{"compound": "monoclinic Cs2TeS4", "space_group": "C2/m, no. 12", "system": "(1 1 0) face", "method": "r2SCAN+rVV10", "E_vac − E_VBM [eV]": 3.56}
{"compound": "monoclinic potassium tetrafluoroargentate(II)", "method": "r²SCAN", "average volume per atom [Å^3/atom]": 17.8, "experiment": "K2AgF4 (Cmce): volume = 17.95 Å³/atom (200 K, diffraction)"}
{"compound": "trigonal Fe3Al2Ge", "space_group": "P-3m1, no. 164", "method": "r²SCAN", "maximum magnetic moment on an individual atom [Bohr magnetons]": 1.97, "magnetisation μ0M [T]": 0.00, "magnitude of the spin polarization at the Fermi level [%]": 0.00}
{"compound": "orthorhombic TiNiSi", "system": "(1 1 2) face, treated as non-magnetic", "method": "r²SCAN", "surface energy [J m⁻²]": 2.37}
{"compound": "monoclinic NiSiO3 (nickel metasilicate)", "space_group": "C2/c, no. 15", "method": "r2SCAN+U", "mass per unit volume [g/cm³]": 4.17, "decomposition energy ΔEd (compound minus competing phases) [meV/atom]": 22}
{"compound": "CaTiAs2", "space_group": "R-3m", "method": "r²SCAN", "bulk modulus B [GPa]": 78}
{"compound": "SmMn7O12", "space_group": "Im-3", "method": "r²SCAN", "bulk modulus B [GPa]": 213}
{"compound": "Pb2Ti3O8", "space_group": "C2/m", "method": "r2SCAN+U", "average volume per atom [Å^3/atom]": 14.0}
{"compound": "Hf3S4", "space_group": "Cmmm", "method": "derived from the RPA on formation and cohesion (on r2SCAN's orbitals)", "−ΔHf per unit mass (RPA) [kJ/g]": 1.596}
{"compound": "half-Heusler ScPdBi", "method": "the relaxation of a second structure type (r2SCAN)", "calculated Kohn–Sham gap of the ZrBeSi-type polymorph relative to the original structure [eV]": -0.25, "volume change on transformation to the ZrBeSi-type structure [%]": -7.5}
{"compound": "orthorhombic Ti2Pd3", "space_group": "Cmcm, no. 63", "system": "(1 1 0) face", "method": "r²SCAN", "workfunction [eV]": 3.95}
{"compound": "trigonal BaAlSiH", "space_group": "P3m1, no. 156", "method": "HSE", "calculated band gap [eV]": 1.20}
{"compound": "monoclinic Ra2CoSi2O7", "space_group": "C2/c, no. 15", "method": "r2SCAN+U", "maximum magnetic moment on an individual atom [Bohr magnetons]": 2.53, "magnetisation μ0M [T]": 0.00, "energy gain of the FM state over the most stable alternative spin configuration [meV per magnetic atom]": -2}
{"compound": "rhombohedral Ba7Hf(BO3)6", "space_group": "R-3, no. 148", "method": "r²SCAN", "mass per unit volume [g/cm³]": 5.14, "decomposition energy ΔEd (compound minus competing phases) [meV/atom]": -16, "cohesive energy of the solid [eV atom⁻¹]": 6.50}
{"compound": "Ra4Nb4O11", "space_group": "P4/mmm", "method": "r²SCAN", "average volume per atom [Å^3/atom]": 15.1}
{"compound": "orthorhombic CrOF", "space_group": "Pmn21, no. 31", "method": "HSE06+D3", "average volume per atom [Å^3/atom]": 10.3}
{"compound": "sigma-nickel(II) pyrophosphate", "space_group": "P21/c, no. 14", "method": "r2SCAN+U", "mass per unit volume [g/cm³]": 4.23, "decomposition energy ΔEd (compound minus competing phases) [meV/atom]": -14, "experiment": "Ni2P2O7 (β, C2/m): density = 4.1698 g/cm³ (single crystal, 853 K, X-ray density, high-temperature Weissenberg X-ray)"}
{"compound": "LiBC4N4", "space_group": "P-43m", "method": "HSE", "formation energy [eV atom⁻¹]": 0.01}
{"compound": "orthorhombic Sn3Se4", "space_group": "Cmmm, no. 65", "method": "r2SCAN+rVV10", "average volume per atom [Å^3/atom]": 27.5}
{"compound": "hexagonal yttrium manganite", "space_group": "P63cm, no. 185", "method": "r²SCAN", "average volume per atom [Å^3/atom]": 12.3, "experiment": "volume = 12.49 Å³/atom (diffraction)"}
{"compound": "Ba3Sb2O", "space_group": "Pbam", "method": "r²SCAN", "modulus of rigidity [GPa]": 20, "Young's modulus of elasticity [GPa]": 51}
{"compound": "monoclinic MoP2O7", "space_group": "C2, no. 5", "method": "r2SCAN+U", "magnetic moment [μB/atom]": 0.00}
{"compound": "orthorhombic Ti5ON4", "space_group": "Immm, no. 71", "method": "r²SCAN", "bulk modulus B [GPa]": 280}
{"compound": "CsSb2S4", "space_group": "P-1", "method": "HSE", "calculated Eg^dir [eV]": 2.45}